Calculated properties

Formula  Space group  System  measured  Method  Remark  Result
(100)-oriented MgCe₂Ni₂ surface  P4/mbm  d_slab = 11.2 Å  -  DFT-r2SCAN  doubtful: the cell isn't fully relaxed  specific surface energy 1.24 J/m^2
ZrTiSnS₆  P3m1  neutral Sn self-interstitial, 36-atom simulation cell  -  r2SCAN+D3(BJ)  doubtful: the moment doesn't fit the electron count, so bands are partly filled on this k-mesh  calculated max. energy gap near E_F 0.327 eV; calculated electronic gap between occupied and empty levels 0.000 eV
(101)-oriented C16 Al₂Cu surface  -  d_slab = 5.6 Å  -  EAM (force field)  -  specific surface energy 1.22 J/m^2
Ti₂Sn  P6₃/mmc  W atom occupying a Sn lattice site, substitution level 1/12  -  DFT-r2SCAN  -  average DOS within approximately ±0.4 eV of the Fermi level 0.908 states/eV per atom
B2 CoGa  Pm-3m  Na substituting for Co, 1 in 16  -  DFT-r2SCAN  doubtful: the cells may be in different spin or electronic states, so their differences needn't come from the stated change  volume change per atom 3.417 %
ZnPbF6  R-3  -  volume 13.86 Å³/atom (diffraction)  PET-MAD-S 1.6 (machine-learned potential)  -  volume 13.9 Å³ per atom
arsenic(III) oxide  C2  Ge atom occupying an As lattice site, substitution level 1/12  -  DFT (LDA)  doubtful: it includes the strain energy of another functional's geometry  energy of substitution 0.32 eV
(001)-oriented B19 MoRh surface  -  d_slab = 9.6 Å  -  DFT-HSE06  doubtful: it includes the strain energy of another functional's geometry  specific surface energy 2.41 J/m^2
Cu₂Ag₂TiTe₄  C2  -  -  DFT-PBEsol  -  electron effective mass 1.07 m_e
Ta₂RuAl₃  P6₃/mmc  -  -  BEEF-vdW  -  average DOS within approximately ±0.4 eV of the Fermi level 0.655 states/eV per atom
In3Ga3As5Sb  Pmm2  Pb substituting for In (next to 4 As), 1 in 6  -  DFT (LDA)  doubtful: it includes the strain energy of another functional's geometry  energy of substitution 1.17 eV
Cu₂Sn  P4/nmm  Bi atom occupying a Sn lattice site, substitution level 1/8  -  DFT-r2SCAN  doubtful  energy of substitution 0.48 eV
KIBr₆  C2/m  neutral Br on the I site, 40-atom simulation cell, with respect to the elemental phases  -  DFT-PBEsol  -  ΔE_f 0.52 eV
(100)-oriented Sr₂IrO₃ surface  Immm  d_slab = 5.5 Å  -  DFT-r2SCAN  -  calculated energy band gap 0.00 eV
(100)-oriented MoPtNi₂ surface  I4/mmm  d_slab = 7.5 Å  -  mBEEF  -  calculated energy band gap 0.00 eV
La₃YPtCu₃  Pmm2  -  -  vdW-DF2  -  average DOS within approximately ±0.4 eV of the Fermi level 1.008 states/eV per atom; enthalpy of mixing ΔH_mix from the Pmm2 end members Y₄PtCu₃ and La₄PtCu₃ 10.68 meV/atom
(010)-oriented VMo₂ surface  Cmcm  d_slab = 6.5 Å  -  DFT-r2SCAN  -  mean NN distance 2.633 angstrom; geometric slab thickness excluding atomic radii 4.359 angstrom; shortest interatomic distance 2.622 angstrom
BaMgZn₂Ga₂  P3̄m1  -  -  r2SCAN+SOC  -  average DOS within approximately ±0.4 eV of the Fermi level 0.410 states/eV per atom
Ba₄PdRh₇Cd₄  Cm  -  -  DFT-HSE06  -  calculated energy band gap 0.00 eV
germanium diiodide  P6₃mc  2D slab, layer count 1  bulk GeI2 (P-3m1): band gap 2.59 eV (optical measurement)  HSEsol  -  calculated smallest direct gap 3.172 eV; direction-averaged hole mass m_h (harmonic mean) 0.750 m_e
Pt₃TeS₂Se₃  P3m1  neutral Pt on the Se site (site 2 of 3), 36-atom simulation cell  -  rVV10  -  average DOS within approximately ±0.4 eV of the Fermi level 0.304 states/eV per atom
La3CuO6  P2/m  -  -  DFT-r2SCAN  doubtful  electron effective mass 2.07 m_e
Sc₈PdCu₂  C2/m  neutral Cu on the Sc site (site 1 of 4), 33-atom simulation cell, with respect to the elemental phases  -  r2SCAN+D3(BJ)-ATM  -  ΔE_f 0.29 eV
Rb3RhCl5F  Cm  -  -  DFT-r2SCAN  doubtful  electron effective mass 2.09 m_e